Simulation summary

Crystal	Symmetry	Method	Remark	Volume [Å³ per atom]	measured
K2Ni3S4	Fddd	CHGNet 0.3.0 (machine-learned potential)	-	21.3	volume = 20.80 Å³/atom (diffraction)
In2Ga3P5	I-4m2	GGA-PBEsol	-	22.1	-
Mn16SiGe	C2/m	GGA-PBEsol	-	10.6	-
Mg2ZnHgSe2Te2	Amm2	B1WC	-	28.6	-
Cs2Rb3CuSb2	R3m	r2SCAN meta-GGA	-	41.6	-
Sc3Pt2Al	Immm	GGA-PBEsol	-	18.5	-
BaSiO3	P212121	PET-MAD-S 1.6 (machine-learned potential)	-	16.1	-
vanadium(V) oxyfluoride	P21/c	rVV10	-	13.4	volume = 13.02 Å³/atom (183 K, diffraction)
SrIn2N2	P63/mmc	PET-MAD-S 1.6+D3(BJ) (machine-learned potential)	-	17.4	-
Cs2BaCd2O4	C2/m	GGA-PBEsol	-	22.0	-
ytterbium oxyselenide	P-3m1	MACE-MPA-0 (machine-learned potential)	doubtful: it relaxed to a cell whose proportions differ from the given one's by over 8%	18.8	volume = 16.41 Å³/atom (diffraction)
Ag5Al2	I4/mmm	PET-MAD-S 1.6 (machine-learned potential)	-	16.6	-
FeCd6	Cmcm	r2SCAN meta-GGA	-	20.5	-
CsNaPtAs2	Cmcm	r2SCAN meta-GGA	-	27.6	-
La2Fe2O3S2	I4/mmm	GGA-PBEsol	-	15.2	-
Au8In	I4/mmm	GGA-PBEsol	-	17.4	-
K2HOBr	P21/m	GGA-PBEsol	-	22.4	-
CaMgTl2Al	F222	GGA-PBEsol	-	25.1	-
BaYAs	I4/mmm	r2SCAN meta-GGA	-	31.3	-
Na3AuO2	P42/mnm	r2SCAN meta-GGA	-	17.7	volume = 17.97 Å³/atom (diffraction)
Ca4ZnCdN4	Cmmm	PET-OMAD-S (machine-learned potential)	-	16.2	-
Ga3P2As	C2/m	GGA-PBEsol	-	21.1	-
TaNbRh6	P4/mmm	GGA-PBEsol	-	14.2	-
AgSbS2	P2/c	r2SCAN meta-GGA	-	22.3	AgSbS2 (C2/c): volume = 23.17 Å³/atom (diffraction)